DFT (LDA) run on Al2In2PAs3 (space group R3m), magnesium on the aluminum site (Mg_{Al}) (site 2 of 2), site fraction 1/8 finished: computed widest gap near the Fermi level = 0.734 eV, computed gap between filled and empty levels = 0.000 eV
SevenNet-0 (machine-learned potential) run on Ti2HfN3 (space group R32) finished: energy of formation = -1.5 eV per atom
DFT-PBE run on VMnB8 (space group P2/m), (110) surface, 9.8 Å film (remark: doubtful) finished: work function = 4.9 eV
RPBE run on Si3As4 (space group P-43m) finished: shear modulus (Hill average) = 36.96 GPa, Young's modulus (Hill average) = 89.85 GPa, elastic constant C11 = 89.62 GPa, elastic constant C12 = 34.12 GPa, elastic constant C44 = 44.78 GPa, Poisson's ratio (Hill average) = 0.215
DFT-PBE run on Ni2PtIrSi4 (space group Pm), germanium on the silicon site (Ge_{Si}) (next to 2 Ir, 3 Ni and 1 Pt), 12.5% Ge substitution finished: density of states within about 0.4 eV of the Fermi level = 0.310 states/eV per atom
DFT (r2SCAN) run on TiWSiGe (space group Pmm2), neutral germanium-on-tungsten antisite (Ge_{W}), 32-atom supercell, elemental reference states finished: defect formation energy = 1.2 eV
DFT (LDA) run on Sc2Ge2S5 (space group P-3m1), 2D sheet, 1L nanosheet finished: ionization potential = 6.3 eV
DFT (r2SCAN) run on CdHfO3 (space group R3c), neutral Cd vacancy, 70-atom cell, from the pure elements (remark: doubtful: it includes the strain energy of another functional's geometry) finished: defect formation energy = 5.8 eV
PET-MAD-S 1.6 (machine-learned potential) run on InAlAsSb (space group R3m) finished: volume = 29 Å³ per atom
PET-OMAD-S (machine-learned potential) run on Hf3Si3N8 (space group R3) finished: bulk modulus = 155 GPa
PET-OMat-S (machine-learned potential) run on Ti3CN2(001) surface (space group Immm), film 18.2 angstroms in thickness finished: surface energy = 2.5 J/m²
PW91 run on Al6NbTi (space group C2/m), germanium on the aluminum site (Ge_{Al}) (next to 8 Al, 1 Nb and 3 Ti), site fraction 1/18 finished: density of states within about 0.4 eV of the Fermi level = 0.278 states/eV per atom
DFT-PBEsol run on Sc3Al (space group P63/mmc), (0001) surface, 9.9 Å film finished: density of states within about 0.2 eV of the Fermi level = 1.629 states/eV per atom
rSCAN run on TiHf2S6 (space group C2/m), 2D sheet, 1L nanosheet finished: electron affinity = 5.7 eV
DFT-PBE run on Cd2SeTe (space group P3m1), antimony on the tellurium site (Sb_{Te}), site fraction 1/9 finished: lattice constant a = 4.517 Å, lattice constant c = 7.471 Å, mean distance from the doped site to its 4 nearest neighbours = 2.782 Å, change in volume per atom = -0.231 %
DFT-PBE run on Ti5C2N3(100) surface (space group C2/m), film 13.1 angstroms in thickness finished: mean distance to the nearest neighbour = 2.047 Å, distance between the film's outermost nuclei = 11.99 Å, shortest distance between two atoms = 1.916 Å
DFT-PBE run on MnFe2 (space group Cmmm) finished: energy of formation = 0.1 eV per atom
WC run on pyrite-type NiS2, tin on the nickel site (Sn_{Ni}), 25% Sn substitution finished: density of states within about 0.4 eV of the Fermi level = 0.682 states/eV per atom
DFT-PBE run on TiMo (space group Pm-3m), neutral molybdenum-site vacancy (V_{Mo}), 32 atoms/cell finished: density of states within about 0.4 eV of the Fermi level = 1.423 states/eV per atom
DFT-PBEsol run on IrTi2ZrHf4Si8 (space group Pm) finished: energy of formation = -0.8 eV per atom
DFT-PBEsol run on Li2GeO3 (space group Cmc2_1) finished: lattice constant a = 9.616 Å, lattice constant b = 5.464 Å, lattice constant c = 4.852 Å, density = 3.505 g/cm³, mean distance to the nearest neighbour = 1.809 Å, shortest distance between two atoms = 1.722 Å [measured: a = 9.634, b = 5.481, c = 4.843 Å (diffraction, on the paper's own axes), density 3.53 g/cm³ (294 K)]
DFT (r2SCAN) run on Hf3Zr5C2N6 (space group Pm) finished: mean distance from Hf to its 6 nearest neighbours = 2.282 Å, mean distance from Zr to its 6 nearest neighbours = 2.306 Å
DFT (LDA) run on A15 Nb3Al (space group Pm-3n) finished: volume = 17 Å³ per atom
B3LYP run on Bi4I3Br (space group Cm), lead on the bismuth site (Pb_{Bi}) (site 3 of 4), site fraction 1/12 finished: computed gap between filled and empty levels = 0.856 eV, net spin moment of the cell = 1 μB, largest spin moment on one atom = 0.274 μB
DFT (LDA) run on Sn2Ge2SSe3 (space group Pm), neutral selenium-site vacancy (V_{Se}) (site 3 of 6), 32-atom supercell, elemental reference states finished: defect formation energy = 2.4 eV
DFT (LDA) run on NbTa5C3 (space group Cm), vanadium on the tantalum site (site 1 of 5), 5% V substitution finished: density of states within about 0.4 eV of the Fermi level = 0.350 states/eV per atom
DFT-PBE run on HfSnO4 (space group Cmmm), neutral Hf vacancy, 24-atom cell, from the pure elements finished: defect formation energy = 16.9 eV
DFT-PBE run on Ni2CoSi6(100) surface (space group I4/mmm), film 5.7 angstroms in thickness (remark: doubtful: it includes the strain energy of another functional's geometry) finished: surface energy = 1.6 J/m²
PW91 run on PbSn4S3Te2(11-20) surface (space group R3m), film 4.3 angstroms in thickness finished: ionization potential = 4.6 eV
DFT-PBE run on AlGaIn2P4(11-20) surface (space group P3m1), film 10.1 angstroms in thickness finished: mean distance to the nearest neighbour = 2.427 Å, distance between the film's outermost nuclei = 8.888 Å, shortest distance between two atoms = 2.301 Å
DFT-PBEsol run on cotunnite-type SrH2(001) surface (space group Pnma), film 14.4 angstroms in thickness finished: computed band gap = 2.9 eV
DFT-PBEsol run on Li5Cl4Br (space group I4/mmm) finished: lattice constant a = 3.642 Å, lattice constant c = 25.65 Å